CaFCl [F-43m] | AM05 | computed E_g (direct): 6.266 eV
orthorhombic NaTaO3 [Pnma], +1% uniaxial strain along [001] | HSE06@PBE | computed E_g (direct): 4.356 eV [experimental value: unstrained NaTaO3 (perovskite, Pnma): band gap 4.0 eV (approximate)]
Bi₂TaNbO₈ [No. 6] | PBE0@PBE | computed E_g (direct): 4.746 eV
Se [No. 152], +0.5% uniaxial strain along [0001] | HSE06@PBE | computed E_g (direct): 1.034 eV [experimental value: unstrained Se (P3221): smallest direct gap 1.95 eV (at an unstated temperature)]
sinoite (Si₂N₂O), +2.4% uniaxial strain along [100] | HSE06@PBE | computed E_g (direct): 6.363 eV
TiSiC2 [P3m1], +3.6% biaxial strain in the (0001) plane, other dimensions held | PBE | computed E_g (direct): 1.321 eV
ZrSiO₄ [No. 65] | GW (G0W0 from LDA) | computed E_g (direct): 3.392 eV
HfSiC2 [P63mc], on the lattice of VSiC2 | AM05 | computed E_g (direct): 0.218 eV
wurtzite CdSe | HSEsol | computed E_g (direct): 1.604 eV [experimental value: band gap 1.7 eV (bulk)]
SrAl₂ZrO₆ [No. 155], on the lattice of SrAl2TiO6 | PBE | computed E_g (direct): 3.394 eV
4H-ZnS [P63mc] | SCAN | computed E_g (direct): 2.924 eV [experimental value: band gap 3.85 eV (4H)]
CdI2-type MgBr2 [P-3m1] | HSE06@PBE | computed E_g (direct): 5.538 eV [experimental value: band gap 8.2 eV]
WMoS₂Se₂ [No. 187], +1% uniaxial strain along [1-100] | HSE06@PBE | computed E_g (direct): 1.043 eV [experimental value: WMoS2Se2 (alloy, P63/mmc): optical gap 1.74 eV (nanostructure, UV-Vis absorbance)]
KScHf2O6 [Amm2], at 7.5 GPa | PBE | computed E_g (direct): 3.686 eV
ordered Ge₀.₂₅Si₀.₇₅O₂ [No. 5] | HSE06 | computed E_g (direct): 6.939 eV
AlPO₄ [No. 82], +2.4% uniaxial strain along [110], other dimensions held | HSE06@PBE | computed E_g (direct): 7.468 eV
arsenopyrite (FeAsS), -1.5% biaxial strain in the (001) plane | HSE06 (remark: doubtful: the k-points may have missed a band edge, or a crossing of bands) | computed E_g (direct): 1.763 eV [experimental value: unstrained FeAsS (P21/c): band gap 0.78 eV]
ordered Sn₀.₀₆₂₅Si₀.₄₃₇₅Ge₀.₅ [No. 115], +1.5% shear strain between [001] and [100] | B3LYP | computed E_g (direct): 1.457 eV
BaSrHf₂O₆ [No. 123] | PBEsol | computed E_g (direct): 3.957 eV
Pb₃ZrTi₂O₉ [No. 25] | HSEsol | computed E_g (direct): 3.576 eV
GaSe, freestanding sheet, +1.6% biaxial strain in its plane | PBE0@PBE | computed E_g (direct): 3.343 eV
NaTaSO2 [P4/mmm], -1% biaxial strain in the (110) plane | LDA | computed E_g (direct): 1.269 eV
Sc₂InGaO₆ [No. 146] | HSEsol | computed E_g (direct): 5.523 eV
WO₃ [No. 129] | LDA | computed E_g (direct): 0.277 eV [experimental value: WO3 (P21/c): smallest direct gap 3.5 eV (direct optical gap, photoelectrochemical)]